{"formula": "YCl", "sg": "R-3m", "xc": "PET-OMat-S (machine-learned potential)", "remark": "doubtful: it includes the strain energy of another functional's geometry", "formation energy [eV/atom]": -1.63}
{"formula": "Zr2OsCu", "sg": "P4/mmm", "xc": "WC", "remark": "doubtful: it includes the strain energy of another functional's geometry", "formation energy [eV/atom]": -0.32}
{"formula": "In4Sb3N", "sg": "P-43m", "xc": "MACE-MPA-0 (machine-learned potential)", "formation energy [eV/atom]": 0.05}
{"formula": "ordered In0.5Ga1.5O3", "sg": "R3", "xc": "LDA", "remark": "doubtful: it includes the strain energy of another functional's geometry", "formation energy [eV/atom]": -2.03}
{"formula": "ordered Hf0.5Ti0.5O2", "sg": "I4_1/a", "xc": "r²SCAN", "remark": "doubtful: it includes the strain energy of another functional's geometry", "formation energy [eV/atom]": -3.62, "experimental value": "HfTiO4 (orthorhombic alpha-PbO2 type, disordered, Pbcn): formation enthalpy = -2034 kJ/mol (powder, 298 K, oxide-melt solution calorimetry with tabulated oxide enthalpies)"}
{"formula": "L10 AuCu", "sg": "P4/mmm", "xc": "MACE-MPA-0 (machine-learned potential)", "formation energy [eV/atom]": -0.05, "experimental value": "formation enthalpy = -18 kJ/mol (at 320 K, by liquid tin solution calorimetry)"}
{"formula": "WTaSi4", "sg": "Cmmm", "xc": "optB86b-vdW", "remark": "doubtful: it includes the strain energy of another functional's geometry", "formation energy [eV/atom]": -0.35}
{"formula": "IrYC2", "sg": "Amm2", "xc": "optB88-vdW", "remark": "doubtful: it includes the strain energy of another functional's geometry", "formation energy [eV/atom]": -0.41}
{"formula": "Mn2Na6C2AsPO14", "sg": "Pm", "xc": "optB86b-vdW", "remark": "doubtful: it includes the strain energy of another functional's geometry", "formation energy [eV/atom]": -1.91}
{"formula": "WMoNa4O8", "sg": "F-43m", "xc": "r²SCAN", "formation energy [eV/atom]": -2.29}
{"formula": "akimotoite (MgSiO3)", "sg": "R-3", "xc": "RPBE+D3", "remark": "doubtful: it includes the strain energy of another functional's geometry", "formation energy [eV/atom]": -2.63, "experimental value": "formation enthalpy = -1509 kJ/mol, or -3.128 eV/atom (akimotoite, 298 K)"}
{"formula": "Ba3BiN", "sg": "P6_3/mmc", "xc": "GGA-PBEsol", "formation energy [eV/atom]": -0.89}
{"formula": "ordered Ta2.5Nb0.5B2", "sg": "P4/m", "xc": "GGA-PBE", "formation energy [eV/atom]": -0.67}
{"formula": "Mg4Sb2O", "sg": "I4/mmm", "xc": "GGA-PBEsol", "formation energy [eV/atom]": -1.02}
{"formula": "TaNb3AsP3", "sg": "Cm", "xc": "GGA-PBE", "formation energy [eV/atom]": -0.92}
{"formula": "tetragonal BaO2", "xc": "GGA-PBEsol", "formation energy [eV/atom]": -1.94, "experimental value": "formation enthalpy = -634.3 kJ/mol (single crystal, 298 K)"}
{"formula": "Nb3CN2", "sg": "Immm", "xc": "GGA-PBEsol", "formation energy [eV/atom]": -1.04}
{"formula": "SnBiSbTe4", "sg": "R3m", "case": "sheet, 1 layer", "xc": "r²SCAN+rVV10", "remark": "doubtful: it includes the strain energy of another functional's geometry", "formation energy [eV/atom]": -0.18}
{"formula": "TaHfSi2", "sg": "R-3m", "xc": "PET-OMat-S (machine-learned potential)", "formation energy [eV/atom]": -0.32}
{"formula": "W2Ta2GeSi7", "sg": "Cm", "xc": "rSCAN", "remark": "doubtful: it includes the strain energy of another functional's geometry", "formation energy [eV/atom]": -0.29}
{"formula": "Rb4Cl3F", "sg": "Pm-3m", "xc": "PBE+D3", "formation energy [eV/atom]": -2.40}
{"formula": "SrRuO3", "sg": "Pnma", "xc": "GGA-PBE", "formation energy [eV/atom]": -1.77}
{"formula": "TaHfSi", "sg": "Pnma", "xc": "GGA-PBEsol", "formation energy [eV/atom]": -0.74}
{"formula": "MoWTa", "sg": "Fmm2", "xc": "PET-OMat-S (machine-learned potential)", "formation energy [eV/atom]": -0.08}